paraelectric hexagonal MnYO₃ by r²SCAN → volume per atom 12.4 A^3/atom [expt.: MnYO3 (P63cm): volume = 12.49 Å³/atom (diffraction)]
CrNaRb₂F₅ (space group P4/mmm) by r²SCAN+U+rVV10 → volume per atom 16.8 A^3/atom
Mg2Co12P7 (space group P-6) by r²SCAN → volume per atom 11.2 A^3/atom [expt.: volume = 11.74 Å³/atom (diffraction)]
MnNiF₄ (space group Pmc2₁) by r²SCAN+U → volume per atom 12.6 A^3/atom
BiLuSe₃ (space group P2₁/m) by vdW-DF3-opt2 → volume per atom 27.9 A^3/atom
double perovskite RuNiLa₂O₆ by r²SCAN → volume per atom 12.3 A^3/atom [expt.: volume = 12.25 Å³/atom (diffraction)]
BiI3 (space group P-31m) by r²SCAN+rVV10 → volume per atom 43.0 A^3/atom [expt.: BiI3 (R-3): volume = 42.23 Å³/atom (diffraction)]
Rb₂BaO₄ (space group Fddd) by r²SCAN → volume per atom 23.7 A^3/atom
RhMg₃ (space group P1̄) by r²SCAN → volume per atom 17.9 A^3/atom [expt.: RhMg3 (P63cm): volume = 18.62 Å³/atom (diffraction)]
Bi₂O₃ (space group I4̄3d), no spin by r²SCAN → volume per atom 21.9 A^3/atom [expt.: Bi2O3 (P-421c): volume = 16.91 Å³/atom (diffraction)]
PtLu (space group Pm3̄m) by r²SCAN → volume per atom 19.7 A^3/atom
Rh₃OsFe₄ (space group Im3̄m) by r²SCAN → volume per atom 13.4 A^3/atom
HfMnO₃ (space group R32) by r²SCAN → volume per atom 12.1 A^3/atom
Al₂SmLa₃ (space group P2₁/m) by r²SCAN → volume per atom 29.9 A^3/atom
WCsOF₅ (space group Cm) by r²SCAN+rVV10 → volume per atom 17.8 A^3/atom
Eu₈Cl₁₅F (space group P2₁/m) by r²SCAN+rVV10 → volume per atom 23.7 A^3/atom
Pt₂PdI₆ (space group P1̄) by r²SCAN+rVV10 → volume per atom 32.4 A^3/atom
IrRuAs₃S (space group P1̄) by r²SCAN → volume per atom 17.0 A^3/atom
BiSrRb (space group F4̄3m) by r²SCAN → volume per atom 47.9 A^3/atom
Rb2Mn3S4 (space group Cm) by r²SCAN → volume per atom 24.2 A^3/atom
Sn₃FeO₃N (space group Imm2) by r²SCAN+rVV10 → volume per atom 15.2 A^3/atom
LiMn2AsS (space group P4/nmm) by r²SCAN → volume per atom 19.0 A^3/atom
ordered TiNI₀.₅Cl₀.₅ (space group P2₁/m) by rev-vdW-DF2 → volume per atom 19.2 A^3/atom
InRbCs₂Br₆ (space group Fm3̄m) by r²SCAN+rVV10 → volume per atom 39.5 A^3/atom
CuScSi (space group P6̄m2) by r²SCAN → volume per atom 15.6 A^3/atom
CuRbS (space group P6₃/mmc) by GGA-PBE → volume per atom 24.0 A^3/atom
Zr2Nb3Sb3 (space group P63/mcm) by GGA-PBE → volume per atom 21.0 A^3/atom
MgB2C2 (space group Pnma) by r²SCAN → volume per atom 9.6 A^3/atom
Fe3GeH (space group Pm-3m) by r²SCAN → volume per atom 10.3 A^3/atom
BeYC (space group P4/nmm) by r²SCAN → volume per atom 13.5 A^3/atom
ZnCu₂Mn (space group P4/mmm) by r²SCAN → volume per atom 12.8 A^3/atom
Sr₇S₂Br₁₀ (space group Pm) by r²SCAN → volume per atom 30.7 A^3/atom